Simulation summary

Within PBEsol, Sc<sub>2</sub>SnTe (space group R3m) is found to have a volume of 25 Å³ per atom. Within HSE12s, D03-ordered triiron aluminide (+1% equibiaxial strain in (001)) is found to have a volume of 13 Å³ per atom. Within Stillinger-Weber (force field), CdZn<sub>3</sub>SeTe<sub>3</sub> (space group Amm2) is found to have a volume of 28 Å³ per atom. Rb<sub>5</sub>AuI<sub>4</sub> (space group I4/mmm) (+1% equibiaxial strain in (001)) was studied in PBEsol, where its volume equals 48 Å³ per atom. Within r²SCAN, triclinic RbCdSbBr5Cl (space group P1, #1) is found to have a volume of 37 Å³ per atom. Within PBEsol, ZnInGaTe<sub>3</sub>S (space group P1) is found to have a volume of 29 Å³ per atom. Within optB86b-vdW, Sn<sub>5</sub>Si<sub>3</sub> (space group P-43m) is found to have a volume of 30 Å³ per atom. KTiO<sub>3</sub> (space group C2/m) was studied in HSEsol+SOC, where its volume equals 12 Å³ per atom. Within PBEsol, Nb<sub>2</sub>Pt (space group P4/nmm) is found to have a volume of 17 Å³ per atom. W2S3Te (space group P3m1) (-1% uniaxial strain along [11-20]) was studied in r²SCAN+D3(BJ), where its volume equals 19 Å³ per atom. Within PBEsol, YbHgSn (space group P6<sub>3</sub>mc) (+1% equibiaxial strain in (0001)) is found to have a volume of 25 Å³ per atom. Within LDA, In3Sb2 (space group P-3m1) is found to have a volume of 29 Å³ per atom. Au<sub>2</sub>Na<sub>5</sub>Ag (space group P-4m2) was studied in PBEsol, where its volume equals 22 Å³ per atom. Within PBEsol, Y6Co4NiPd (space group I4/mmm) (+1.2% uniaxial strain along [100]) is found to have a volume of 19 Å³ per atom. Within r²SCAN, HfNbV<sub>4</sub> (space group F-43m) is found to have a volume of 16 Å³ per atom. Within LAK, HfIrAl (space group F-43m) is found to have a volume of 20 Å³ per atom. MgAg2SnSe4 (space group I-4) was studied in LDA, where its volume equals 26 Å³ per atom. aluminum antimonate (AlSbO<sub>4</sub>) (space group P2/c) was studied in PBEsol, where its volume equals 10 Å³ per atom. ZrMnCo3Cu (space group R3m) was studied in SevenNet-l3i5 (machine-learned potential), where its volume equals 13 Å³ per atom. Within mBEEF, Ti<sub>2</sub>As (space group P4/nmm) is found to have a volume of 16 Å³ per atom. Within rVV10, tin(II) telluride (SnTe) (space group R-3m) is found to have a volume of 35 Å³ per atom. Experimentally, SnTe (Fm-3m) has a volume of 31.55 Å³/atom (diffraction). AgIrS<sub>2</sub> (space group R-3m) was studied in HSE06, where its volume equals 20 Å³ per atom. Mg2V2O7 (space group C2/m) (-0.5% biaxial strain in the (100) plane) was studied in r²SCAN, where its volume equals 12 Å³ per atom. Experiment gives unstrained Mg2V2O7 (P-1) a volume of 12.13 Å³/atom (diffraction). Ga<sub>3</sub>Al<sub>3</sub>N<sub>2</sub>As<sub>4</sub> (space group P3m1) was studied in PBEsol, where its volume equals 19 Å³ per atom. Within r²SCAN, Mo<sub>2</sub>RhAg (space group Pmmm) is found to have a volume of 15 Å³ per atom. Nb<sub>3</sub>WS<sub>8</sub> (space group R-3m) was studied in GFN1-xTB (tight binding), where its volume equals 16 Å³ per atom. NaBaIrH6 (space group F-43m) was studied in revTPSS, where its volume equals 13 Å³ per atom. tin(IV) selenide (SnSe<sub>2</sub>) (space group R-3m) was studied in vdW-DF3-opt1, where its volume equals 26 Å³ per atom. In experiments on SnSe2 (P-3m1), the volume is 25.74 Å³/atom (diffraction). Within r²SCAN+rVV10, Ti<sub>2</sub>Ni<sub>5</sub>Pd (space group I4/mmm) is found to have a volume of 12 Å³ per atom. TiW<sub>5</sub> (space group P-3m1) was studied in r²SCAN, where its volume equals 16 Å³ per atom. Within r²SCAN, BaSr<sub>2</sub>Bi<sub>2</sub> (space group P-3m1) (remark: doubtful: two programs disagree under PBEsol) is found to have a volume of 45 Å³ per atom. Within HSE06, Cs<sub>2</sub>Na<sub>2</sub>HgAs<sub>2</sub> (space group R-3m) is found to have a volume of 39 Å³ per atom.